DFT results

## Au3NaSe2 (P-3m1)
HSE06@PBE results
calculated Eg: 1.33 eV

## GeLi6Ni6SnZn2 (Fmm2)
PBE results
enthalpy of formation: -0.15 eV/atom

## CsMgBr3 (P63/mmc)
PBEsol results
calculated Eg: 3.91 eV

## Co2PdPt (Pmmm)
PBE results
average volume per atom: 13.4 Å^3/atom

## Tl2ClBr (R-3m)
PBEsol results
enthalpy of formation: -0.92 eV/atom

## Ta3N5 (Cmcm), -2% biaxial strain in the (001) plane
PET-MAD-S 1.6+D3(BJ) (machine-learned potential) results
average volume per atom: 12.4 Å^3/atom
measured: unstrained Ta3N5 (Cmcm): volume 12.73 Å³/atom (diffraction)

## N8Nb3Ta3V2 (P3m1), uniaxial [11-20] strain of -3%, laterally clamped
PBE results
D(E) averaged from about 0.4 eV below to about 0.4 eV above EF: 0.118 states/eV per atom

## BCo2CrSb (Cmcm)
PBE results
total magnetic moment per atom: 0.63 Bohr magnetons per atom

## CdHgBr4 (C2/m), on the lattice of CdHgCl4
LDA results
remark: doubtful
conduction-band effective mass: 0.38 m0

## B2 AlRu
PBE results
ρ_calc: 7.849 g/cm3
average nearest-neighbor distance ⟨dNN⟩: 2.601 Å
unit cell dimension a: 3.003 Å
average distance from the Al site to its 8 nearest neighbors: 2.601 Å
measured: density 7.95 g/cm³ (B2), a = 2.992 Å (diffraction)

## tetradymite-type Sb2SeTe2 (R-3m), +0.8% biaxial strain in the (0001) plane
PET-OMAD-S+D3(BJ) (machine-learned potential) results
remark: without LO-TO splitting
ω_max(Γ): 173 cm⁻¹
measured: unstrained Sb2SeTe2 (rhombohedral tetradymite-type, R-3m): highest zone-centre phonon 168 cm⁻¹ (300 K, polarised micro-Raman)

## Co4NiPtRu2 (P2/m), (010) in-plane biaxial strain of +3%
PBE results
D(E) averaged from about 0.2 eV below to about 0.2 eV above EF: 1.404 states/eV per atom
spin polarization P close to the Fermi level: -31.75 %
largest atomic spin magnetic moment: 1.915 μ_B
elastic strain energy: 23.49 meV/atom
average in-plane stress (tensile positive): 10.11 GPa

## B2 CuZr, under biaxial strain of +3% in the (111) plane, other dimensions fixed
PBE results
D(E) averaged from about 0.2 eV below to about 0.2 eV above EF: 1.504 states/eV per atom
average vF: 2.637 10⁵ m/s
elastic strain energy: 23.70 meV/atom
average in-plane stress (tensile positive): 6.899 GPa

## AlB2N3 (Cmc2_1), P = 8 GPa
GLLB-SC results
reciprocal of the direction-averaged inverse hole effective mass: 1.163 m0

## NNaS2 (Imm2)
rSCAN results
reciprocal of the direction-averaged inverse hole effective mass: 2.532 m0

## CuF2, 2D sheet, +1.2% equibiaxial in-plane strain
r2SCAN results
average nearest-neighbor distance ⟨dNN⟩: 1.912 Å
vertical height h between the lowest and highest atoms: 1.847 Å
min. F–1NN distance: 1.912 Å
maximum first-shell bond length around fluorine: 1.923 Å

## zinc-blende AlAs (F-43m)
PBE results
remark: without LO-TO splitting
ω_max(Γ): 346 cm⁻¹
measured: highest zone-centre phonon 363 cm⁻¹ (zinc blende, Raman)

## Li2MgSnGe2 (R3m), -0.8% biaxial strain in the (0001) plane
PBE results
strain perpendicular to the (0001) plane: 0.365 %

## ordered InP0.375As0.625 (P2)
LAK results
reciprocal of the direction-averaged inverse hole effective mass: 0.145 m0

## Ge3Se2Sn2Te3 (Cm), (001) in-plane biaxial strain of -1.5%
PBEsol results
unit cell dimension a: 21.64 Å
length of lattice vector b: 4.116 Å
unit cell dimension c: 6.014 Å
ρ_calc: 6.350 g/cm3
average nearest-neighbor distance ⟨dNN⟩: 2.764 Å
min. Sn–1NN distance: 2.833 Å

## AlCu2InO4 (P-6m2), +2% uniaxial deformation along [0001]
PBEsol results
remark: doubtful
elastic strain energy: 5.199 meV/atom

## Sr2TiRuO6 (P4/mmm), +3% shear strain between [100] and [001]
PBE results
average nearest-neighbor distance ⟨dNN⟩: 2.116 Å
min. Sr–1NN distance: 2.735 Å
maximum first-shell bond length around strontium: 2.875 Å

## spinel ZnCr2S4 (Fd-3m)
RPBE results
total magnetic moment per atom: 0.86 Bohr magnetons per atom
measured: saturation moment per atom 0.8571 μB (single crystal, in a saturating field, 1.5 K, pulsed-field magnetisation)

## Ga3Al5As8 (P3m1), +1.2% biaxial strain in the (11-20) plane
PBE0@PBE results
calculated minimum direct band gap: 2.206 eV